Calculated properties

At the vdW-DF2 level, IrPSe (space group P2$_{1}$3, #198) shows a computed band gap of 1.37 eV.
At the PBEsol level, NiBi$_{2}$ (space group C2/m, #12) (+2.4% uniaxial strain parallel to [001]) shows a lowest optical phonon at the zone centre (negative if imaginary) of 51.73 cm⁻¹.
At the PBEsol level, BaYSe$_{2}$F (space group P4/mmm, #123) shows an elastic Debye temperature of 283.4 K.
At the HSE03 level, trigonal BaSi2 (space group P-3m1) (at 2 GPa) shows a density of states within about 0.2 eV of the Fermi level of 0.229 states/eV per atom.
At the r2SCAN level, Y2InN (space group P63/mmc) shows an energy of formation of -1.21 eV/atom.
According to PBEsol, L12 NbRu$_{3}$ (-1% uniaxial strain parallel to [001]) (remark: without LO-TO splitting) has a top optical phonon of 214 cm-1.
At the LDA level, BaCa$_{2}$Al (space group P4/mmm, #123) shows a volume of 33.5 Å³/atom.
According to vdW-DF-cx, ordered Sb$_{0.5}$As$_{2.5}$Ga$_{2}$ (space group R3m, #160) (remark: doubtful: it includes the strain energy of another functional's geometry) has an energy of formation of -0.11 eV/atom.
At the PBEsol level, fluorite calcium difluoride (+1.12% shear deformation between [001] and [110]) (remark: without LO-TO splitting) shows a top optical phonon of 320 cm-1. Experiment gives unstrained CaF2 (fluorite, Fm-3m) a highest zone-centre phonon of 320 cm⁻¹ (Raman spectroscopy).
At the rVV10 level, In$_{2}$ZrF$_{6}$ (space group P-3m1, #164) (biaxial ε$_{∥}$ = -3.6%, (0001) plane) shows a volume of 17.1 Å³/atom.
At the PBEsol level, Zr$_{2}$CAs (space group P6$_{3}$/mmc, #194) (lattice parameters set to Ti$_{2}$CAs values) shows a density of states within about 0.2 eV of the Fermi level of 0.461 states/eV per atom.
At the B3LYP level, MgCd$_{3}$Hg$_{2}$S$_{6}$ (space group P3m1, #156) shows a computed band gap of 1.50 eV.
At the HSE06 level, Sr2AlNbO6 (space group Fm-3m) (remark: doubtful: two programs disagree under PBEsol) shows a lowest optical phonon at the zone centre (negative if imaginary) of 63.32 cm⁻¹.
At the r2SCAN level, ZrPtPd$_{2}$ (space group P4/mmm, #123) (remark: doubtful: the average over energy may be far from the value at the Fermi level itself, and can even change the other way) shows a density of states within about 0.2 eV of the Fermi level of 0.267 states/eV per atom and a mean Fermi velocity of 3.063 10⁵ m/s.
At the PBEsol level, zinc-blende aluminium arsenide (space group F-43m, #216) (+3% shear deformation between [001] and [110]) shows a lowest optical phonon at the zone centre (negative if imaginary) of 349.5 cm⁻¹, a mean lattice thermal conductivity at 300 K of 72.59 W/(m K) and a mean lattice thermal conductivity at 300 K with a single isotope of each element of 72.59 W/(m K). Experiment gives unstrained AlAs (F-43m) a thermal conductivity of 91 W/(m K) (300 K, handbook value).
At the r2SCAN level, ordered Sn$_{0.5}$Ge$_{0.4}$Si$_{0.1}$ (space group Imm2, #44) (+0.75% shear deformation between [001] and [100]) shows a mean distance to the nearest neighbour of 2.614 Å, a shortest distance from Sn to its first shell of neighbours of 2.642 Å and a longest distance from Sn to its first shell of neighbours of 2.782 Å.
According to LDA, NbMoN$_{2}$ (space group Pmc2$_{1}$, #26) has a computed band gap of 0.00 eV.
At the r2SCAN level, Ca$_{2}$Mg$_{4}$Pd$_{3}$Pt (space group Amm2, #38) shows an energy of formation of -0.64 eV/atom.
At the MS2 level, Pt$_{3}$SeS$_{5}$ (space group R3, #146) (remark: doubtful: it includes the strain energy of another functional's geometry) shows an energy of formation of -0.34 eV/atom.
At the r2SCAN level, GaAl$_{5}$P$_{5}$As (space group Cm, #8) (biaxial ε$_{∥}$ = +2%, (001) plane) shows a static permittivity of 10.2.
According to PBEsol, VNiPt$_{2}$ (space group P4/mmm, #123) has a longitudinal speed of sound in a polycrystal of 5.214 km/s, a transverse speed of sound in a polycrystal of 2.811 km/s and an elastic Debye temperature of 394.0 K.
According to r2SCAN, PtNi$_{2}$Ga$_{3}$ (space group P4/mmm, #123) has a density of 11.20 g/cm³, a mean distance to the nearest neighbour of 2.530 Å, a lattice constant a of 2.925 Å, a lattice constant c of 9.038 Å and a mean distance from the Ga site to its first shell of neighbours of 2.696 Å.
According to PBEsol, IrPt (space group R-3m, #166) has a volume of 14.5 Å³/atom.
According to r2SCAN, ordered Ba$_{0.75}$Ca$_{0.25}$ (space group P-6m2, #187) (remark: doubtful) has a mean Fermi velocity of 2.073 10⁵ m/s.